Computed values

formula & space group & method & remark & volume [Å³ per atom] & measured \\
\hline
Li1 Pt1 Sn1 & F-43m, cubic & r²SCAN+rVV10 & - & 19 & - \\
Ag2AuCu5 & Cmmm & r2SCAN meta-GGA & - & 14 & - \\
BaAuAl2Ge & I4mm & GGA-PBEsol & - & 22 & - \\
Pd1 Pt1 Si4 & R-3m, rhombohedral & SevenNet-0 (machine-learned potential) & - & 16 & - \\
Fe1 Nb1 O6 Pb2 & Fm-3m, cubic & GGA-PBEsol & - & 13 & - \\
In1 P1 Se1 Zn1 & R3m, rhombohedral & GGA-PBEsol & - & 24 & - \\
Mn1 Sn4 Te5 & I4, tetragonal & GGA-PBEsol & - & 30 & - \\
La3 N1 Se1 Te1 & P2$_1$/m, monoclinic & PET-OMAD-S (machine-learned potential) & - & 30 & - \\
Al1 As2 In1 & P3m1, trigonal & GGA-PBEsol & - & 25 & - \\
Al1 Au4 Ga3 Zr4 & P-43m, cubic & r2SCAN meta-GGA & - & 21 & - \\
Ir1 Mn3 & Pm-3m, cubic & r2SCAN meta-GGA & doubtful & 15 & - \\
Al4 Ga1 N2 P3 & I-4m2, tetragonal & GGA-PBEsol & - & 16 & - \\
Sc3As2 & Pnma & MACE-MPA-0 (machine-learned potential) & - & 20 & volume 20.49 Å³/atom (diffraction) \\
Cd1 Cu2 Se4 Sn1 & Fmm2, orthorhombic & r2SCAN meta-GGA & - & 25 & Cd1 Cu2 Se4 Sn1 (I-42m): volume 24.26 Å³/atom (diffraction) \\
Ga2 Mg1 Pd4 Sc1 & R-3m, rhombohedral & GGA-PBEsol & - & 15 & - \\
SrAgP & P63/mmc & GGA-PBEsol & - & 22 & volume 23.09 Å³/atom (diffraction) \\
C3 Ge1 Si1 & Imm2, orthorhombic & GGA-PBEsol & - & 10 & - \\
Mg3 N2 & R-3c, rhombohedral & r²SCAN+D3(BJ) & - & 12 & - \\
Au2 P1 Rb1 Se4 & I222, orthorhombic & r²SCAN+D3(BJ)-ATM & - & 29 & - \\
delafossite ScCuO$_2$ & R-3m, rhombohedral & PET-OMAD-S+D3(BJ) (machine-learned potential) & - & 12 & volume 12.75 Å³/atom (diffraction) \\
Al2 Ni1 Pt2 Ti1 & Pm, monoclinic & MACE-MPA-0 (machine-learned potential) & - & 14 & - \\
Al2 Ga2 N3 P1 & Pm, monoclinic & GGA-PBEsol & - & 13 & - \\
Ag6SnBi & P4/mmm & PET-OMAD-S (machine-learned potential) & - & 19 & - \\
Ba4 O1 P2 & Cmce, orthorhombic & HSE06 hybrid DFT & - & 32 & - \\